Calculated properties

According to MACE-MPA-0 (machine-learned potential), trigonal PtNiAl3 intermetallic in P3m1, #156 (-1.6% [1-100] uniaxial strain) has a cell volume per atom of 15.0 Å^3/atom.
According to LDA, bcc Sb has a cell volume per atom of 26.0 Å^3/atom. As measured, Sb (R-3m) has a volume of 30.14 Å³/atom (diffraction).